DFT results

compound & symmetry & case & theory & remark & result & measured \\
\hline
Mg2PCl & R3m & +1.2% biaxial strain in the (0001) plane & DFT (PBE) & - & out-of-plane strain normal to (0001) -1.336 % & - \\
Zn3In2Si3N8 & Pm & - & DFT-LDA & doubtful: it includes the strain energy of another functional's geometry & formation energy -0.70 eV/atom & - \\
Ga3Pb2S2 & R-3m & - & DFT-LDA & - & average volume per atom 21.5 Å³/atom & - \\
WPO5 & P4/nmm & - & DFT (PBEsol) & - & average volume per atom 11.5 Å³/atom & WPO5 (Pna21): volume 13.67 Å³/atom (diffraction) \\
WPI & - & sheet, +3% biaxial strain in its plane & DFT (PBE) & - & E(ε) − E(0) 16.10 meV/atom; mean in-plane stress (σ_xx + σ_yy)/2 (negative in compression) 2.500 N/m & - \\
Zr2HfGeS8 & P-4m2 & - & MACE-MPA-0 (machine-learned potential) & without LO-TO splitting & highest phonon wavenumber at q = 0 (without LO–TO splitting) 324 cm⁻¹ & - \\
CaTiO3 & Pm-3m & on the lattice of CaSnO3 & DFT (PBE) & doubtful & hole effective mass (harmonic mean over directions) 1.304 m0 & - \\
C15 V2Ta & - & - & DFT (PBE) & - & lowest optical-branch frequency at the BZ center (negative for an imaginary mode) 149.0 cm⁻¹ & - \\